CdGa2SnAs4 (I-42m) by r2SCAN meta-GGA (remark: without LO-TO splitting) → ω_max(Γ) 244 cm⁻¹
Ca4PCl5 (C2/m) by DFT (PBEsol) (remark: without LO-TO splitting) → ω_max(Γ) 294 cm⁻¹
CdAlAsSe (R3m) by DFT (PBEsol) (remark: without LO-TO splitting) → ω_max(Γ) 339 cm⁻¹
Sn6Si3Ge (R3m), at 1.5 GPa by PET-OMAD-S (machine-learned potential) (remark: without LO-TO splitting) → ω_max(Γ) 362 cm⁻¹
ZnInF6 (R-3), +3.6% shear strain between [0001] and [1-100] by DFT (PBEsol) (remark: without LO-TO splitting) → ω_max(Γ) 537 cm⁻¹
GaInSb2Te6 (Imm2) by r2SCAN meta-GGA (remark: without LO-TO splitting) → ω_max(Γ) 139 cm⁻¹
Mg2Cd4S3Se3 (P3m1) by r2SCAN meta-GGA (remark: without LO-TO splitting) → ω_max(Γ) 367 cm⁻¹
YCo4Ga (F-43m) by DFT (PBEsol) (remark: without LO-TO splitting) → ω_max(Γ) 323 cm⁻¹
Zr2WMo3N6 (P312) by HSE06 hybrid DFT (remark: without LO-TO splitting) → ω_max(Γ) 614 cm⁻¹
L12 NbRu3, +2% uniaxial deformation along [001] by PET-OMAD-S (machine-learned potential) (remark: without LO-TO splitting) → ω_max(Γ) 214 cm⁻¹
D019 MoIr3, (0001) plane strained biaxially by +0.75% by DFT (PBEsol) (remark: without LO-TO splitting) → ω_max(Γ) 224 cm⁻¹
In3AlP3As (Amm2) by r2SCAN meta-GGA (remark: without LO-TO splitting) → ω_max(Γ) 398 cm⁻¹
CoBi2O6 (P-31m), +1.6% uniaxial deformation along [0001] by DFT (PBEsol) (remark: doubtful: the cells may be in different spin or electronic states, so their differences needn't come from the stated change; without LO-TO splitting) → ω_max(Γ) 477 cm⁻¹
anti-ReO3 copper nitride, (110) plane strained biaxially by +0.8% by MACE-MPA-0 (machine-learned potential) (remark: without LO-TO splitting) → ω_max(Γ) 596 cm⁻¹ [measured: Cu3N (cubic anti-ReO3, Pm-3m): highest zone-centre phonon = 629.1 cm⁻¹ (film, FTIR reflectivity and transmissivity)]
TiPtO4 (I4_1md) by r2SCAN meta-GGA (remark: without LO-TO splitting) → ω_max(Γ) 772 cm⁻¹
NiAuBi2 (P-3m1) by PET-OMat-S (machine-learned potential) (remark: without LO-TO splitting) → ω_max(Γ) 185 cm⁻¹
Sn3S5Se (P3m1) by r2SCAN+D3(BJ) (remark: without LO-TO splitting) → ω_max(Γ) 366 cm⁻¹
VMoSi3Ge (Cm), +1.5% biaxial strain in the (100) plane by r2SCAN meta-GGA (remark: without LO-TO splitting) → ω_max(Γ) 403 cm⁻¹
Ga4AlBN6 (R3), at 4 GPa by HSE06 hybrid DFT (remark: without LO-TO splitting) → ω_max(Γ) 826 cm⁻¹
Cu3PSe4 (P-43m), +1% biaxial strain in the (001) plane by HSE03 (remark: without LO-TO splitting) → ω_max(Γ) 370 cm⁻¹
B2 ruthenium monosilicide, -1.2% uniaxial deformation along [111] by HSE06 hybrid DFT (remark: without LO-TO splitting) → ω_max(Γ) 261 cm⁻¹
Ag2HgZrSTe3 (Cm) by r2SCAN meta-GGA (remark: without LO-TO splitting) → ω_max(Γ) 365 cm⁻¹
Ca2YS3 (P-3m1) by HSE06 hybrid DFT (remark: without LO-TO splitting) → ω_max(Γ) 310 cm⁻¹
Cu3AsS4 (P-43m) by DFT-LDA (remark: without LO-TO splitting) → ω_max(Γ) 344 cm⁻¹
Rh3P3I5Br (P31m) by DFT-LDA (remark: without LO-TO splitting) → ω_max(Γ) 459 cm⁻¹
InGa3N3As (P3m1) by PET-OMAD-S (machine-learned potential) (remark: without LO-TO splitting) → ω_max(Γ) 619 cm⁻¹
LaBiAl2O6 (R3), +3% (0001) biaxial strain, out-of-plane dimension fixed by r2SCAN meta-GGA (remark: without LO-TO splitting) → ω_max(Γ) 691 cm⁻¹
pyrochlore scandium disilicate (Fd-3m), (111) plane strained biaxially by -2% by r2SCAN meta-GGA (remark: without LO-TO splitting) → ω_max(Γ) 931 cm⁻¹
CaScLi2Ga2 (P-3m1), +4.5% (0001) biaxial strain, out-of-plane dimension fixed by r2SCAN meta-GGA (remark: without LO-TO splitting) → ω_max(Γ) 348 cm⁻¹
Co4Ni4AsP3 (I4mm), at 10 GPa by r2SCAN meta-GGA (remark: without LO-TO splitting) → ω_max(Γ) 501 cm⁻¹
LaZnGaAl2 (Imm2) by MACE-MPA-0 (machine-learned potential) (remark: without LO-TO splitting) → ω_max(Γ) 323 cm⁻¹
AuAg (P-6m2) by DFT (PBEsol) (remark: without LO-TO splitting) → ω_max(Γ) 145 cm⁻¹